[PET-MAD-S 1.6 (machine-learned potential)] monoclinic Li2CdSnSeSTe2 (space group Cm): lowest optical phonon at the zone centre (negative if imaginary) = 50.81 cm⁻¹
[GGA-PBEsol] orthorhombic ordered Cs0.75Rb0.25Br (space group Cmmm), +1% strain applied along the [001] axis: lowest optical phonon at the zone centre (negative if imaginary) = 25.05 cm⁻¹, mean electronic relative permittivity = 2.636, long-wavelength refractive index (mean over directions) = 1.624
[r2SCAN meta-GGA] CsRb2VO4 (space group I-42m), at 2.5 GPa (remark: without LO-TO splitting): highest zone-center phonon frequency = 840 cm-1
[PET-OMat-S (machine-learned potential)] tetragonal YAsTe (space group P4/nmm), at 4.5 GPa (remark: without LO-TO splitting): highest zone-center phonon frequency = 201 cm-1
[DFT-LDA] alpha-As2Te3 (space group C2/m), -4.5% uniaxial strain along [001] (remark: without LO-TO splitting): highest zone-center phonon frequency = 194 cm-1; vs lab value: unstrained As2Te3 (alpha, monoclinic, C2/m): highest zone-centre phonon 200 cm⁻¹ (powder, 300 K, Raman spectroscopy)
[GGA-PBEsol] Sr2Mg2Pt2Si3Ge (space group C2): bulk modulus = 86 GPa
[GGA-PBEsol] tetragonal Ba2Lu2O5 (space group P4/mmm), at 12 GPa: calculated smallest direct gap = 2.227 eV
[rev-vdW-DF2] hexagonal HfZr2 (space group P6/mmm), -1.5% biaxial strain parallel to (0001): density of states within about 0.2 eV of the Fermi level = 0.718 states/eV per atom, mean Fermi velocity = 4.157 10⁵ m/s, energy relative to the unstrained cell = 7.548 meV/atom, mean in-plane stress, positive in tension = -3.780 GPa
[GGA-PBEsol] orthorhombic ordered W0.5Mo0.5N (space group Amm2): density of states within about 0.2 eV of the Fermi level = 0.529 states/eV per atom, shear modulus (Hill average) = 180.6 GPa, Young's modulus (Hill average) = 469.0 GPa, Poisson's ratio (Hill average) = 0.298, longitudinal speed of sound in a polycrystal = 7.009 km/s, transverse speed of sound in a polycrystal = 3.758 km/s
[r2SCAN meta-GGA] Ga3AlP2As2 (space group P3m1), +1.6% uniaxial strain along [1-100] (remark: doubtful): static dielectric constant = 11.6
[HSE06 hybrid DFT] monoclinic TiNiSi (space group C2/m): calculated band gap = 0.00 eV
[DFT-LDA] tetragonal BaAu2Ga2 (space group I4/mmm): formation energy = -0.62 eV/atom